We ran DFT (PBEsol) on the (001) surface of rock-salt ZrC (space group Fm-3m) (7.1 Å film) and found that its N(E) within ~0.2 eV of EF is 0.188 states/eV per atom.

When InBP2 (11-20) (space group R3m, No. 160) (9.1 Å slab) is calculated with DFT-LDA, the valence band maximum below the vacuum level is 4.96 eV.

When gallium substituting for aluminum (next to 6 Al, 6 Ni and 1 Pt) in PtNi3Al4 (space group R3, No. 146) (12.5% Ga doping) is calculated with DFT (PBEsol) (remark: doubtful), the N(E) within ~0.4 eV of EF is 0.263 states/eV per atom.

When platinum digermanide (PtGe2) (space group Pnnm, No. 58) is calculated with r2SCAN meta-GGA, the a is 5.761 Å, the lattice parameter b is 6.215 Å and the c-axis lattice parameter is 2.971 Å. When it is measured, a = 5.779, b = 6.197, c = 2.914 Å (diffraction, on the paper's own axes).

When Sr2TiNbO6 (space group I4/m) is calculated with DFT (PBE), the N(E) within ~0.2 eV of EF is 0.227 states/eV per atom.

We ran PBE+D3(BJ) on zinc blende aluminium phosphide (110) (space group F-43m, No. 216) (9.7 Å slab) and found that its E_vac − E_CBM is 4.73 eV.

When ordered PtGe0.5Si0.5 (space group P21/m, No. 11) is calculated with SevenNet-l3i5 (machine-learned potential) (remark: without LO-TO splitting), the ω_max(Γ) is 350 1/cm.

We ran DFT (PBE) on a (111) film of Fe3Ge (about 8 Å thick) and found that its work function is 4.66 eV.

When the (10-10) surface of wurtzite AlN (space group P63mc) (5.4 Å film) is calculated with DFT (PBE), the E_vac − E_CBM is 3.16 eV. Experimentally, AlN (P63mc) has an electron affinity of 1.9 eV.

We ran PBE+D3(BJ) on WMoSe2Te2 (space group P3m1, No. 156) and found that its a is 3.387 Å and its c-axis lattice parameter is 13.26 Å.

When a sheet of LiOH (space group P4/nmm) (5 layers) is calculated with HSE06@PBE, the computed bandgap energy is 5.50 eV.

We ran DFT (PBEsol) on Ge substituting for In in In2S3 (space group R-3c) (1 in 12) and found that its substitution energy is 1.28 eV.

When the (11-20) surface of InGaNAs (space group R3m) (7.4 Å film) is calculated with DFT-LDA, the computed bandgap energy is 0.52 eV.

We ran PBE0 on Li2CuMoWO8 (space group P1, No. 1) (remark: doubtful: it includes the strain energy of another functional's geometry) and found that its formation energy referenced to the P-1 phases of Li2CuW2O8 and Li2CuMo2O8 is 1.659 meV atom⁻¹.

When a neutral lithium interstitial defect in ordered In1.5Al0.5O3 (space group R3, No. 146) (40-atom cell, chemical potentials of the pure elements) is calculated with MACE-MPA-0 (machine-learned potential), the defect formation energy is -0.67 eV.

We ran DFT (PBEsol) on boron substituting for carbon (site 2 of 2) in GeC3O8 (space group C2, No. 5) (on 1 of 6 sublattice sites) and found that its total spin magnetic moment of the cell is 0.999 μ_B and its highest spin moment of any atom is 0.121 μ_B.

When TiNbCN (11-20) (space group R3m, No. 160) (7.7 Å slab) is calculated with DFT (PBEsol), the work function is 3.56 eV.

When TiGe2O6 (001) (space group C2, No. 5) (11.6 Å slab) is calculated with DFT (PBE), the E_vac − E_CBM is 4.76 eV.

When BeGeAs2 (space group P3m1, No. 156) is calculated with rSCAN, the N(E) within ~0.2 eV of EF is 0.034 states/eV per atom.

We ran DFT (PBEsol) on Cd3ZnTeS3 (space group R3m) and found that its average volume per atom is 25.4 Å³ per atom.

We ran GLLB-SC on HfSSe (space group Cm) and found that its mh* (harmonic average over directions) is 0.346 m_0.

We ran DFT (PBEsol) on Ru2PtNi2Al5 (space group P4/mmm, No. 123) and found that its ΔEf is -0.72 eV/atom.

When ZnZrO3 (space group C2/m) is calculated with DFT (PBE), the incompressibility is 125 GPa.

When ZrInN2 (space group P4/mmm) is calculated with PET-MAD-S 1.6 (machine-learned potential), the G_Hill is 114.9 GPa, the E_VRH is 290.9 GPa, the formation energy referenced to the Fm-3m phases of InN and ZrN is 136.2 meV atom⁻¹, the νH is 0.266, the longitudinal wave velocity of the polycrystalline aggregate is 6.798 km s⁻¹ and the isotropic aggregate VS is 3.837 km s⁻¹.

We ran r2SCAN meta-GGA on tin substituting for aluminum in scandium aluminate (ScAlO3) (space group R3c, No. 161) (on 1 of 8 sublattice sites) and found that its a is 5.155 Å, its c-axis lattice parameter is 13.24 Å, its avg. dopant–NN distance (6 neighbors) is 2.150 Å and its ΔV_atom/V_atom is 3.966 %.

When Ge substituting for Si (next to 4 Pt, 3 Ti and 2 Zr) in ZrTiPt2Si2 (space group Pmn21) (1 in 8) is calculated with DFT (PBE) (remark: doubtful: it includes the strain energy of another functional's geometry), the substitution energy is 0.66 eV.

We ran HSE06@PBE on lanthanum yttrium oxide (LaYO3) (space group P1, No. 1) and found that its computed max. energy gap near EF is 5.255 eV and its computed E_LUMO − E_HOMO is 5.255 eV.

When zinc blende indium(III) antimonide (110) (6.9 Å slab) is calculated with DFT (PBE) (remark: doubtful: it includes the strain energy of another functional's geometry), the surface energy σ is 0.35 J m-2.

When the (001) surface of ullmannite-type PdSbS (space group P213) (6.3 Å film) is calculated with r2SCAN+rVV10, the work function is 4.96 eV.

When chlorine substituting for sulfur (site 3 of 3) in WMo3S3Se5 (space group P3m1, No. 156) (on 1 of 9 sublattice sites) is calculated with vdW-DF-C09 (remark: doubtful: it includes the strain energy of another functional's geometry), the substitution energy is 1.12 eV.

We ran PBE+D3(BJ) on a neutral tellurium vacancy (site 3 of 6) in ScSb3Te6 (space group Cm, No. 8) (supercell size: 30 atoms) and found that its average outward displacement of the defect's nearest neighbors is 0.293 Å and its maximum atomic displacement in the host lattice is 0.320 Å.

We ran DFT (PBEsol) on ordered PbS0.5Se0.5 (11-20) (space group R-3m, No. 166) (4.2 Å slab) and found that its E_vac − E_CBM is 3.18 eV.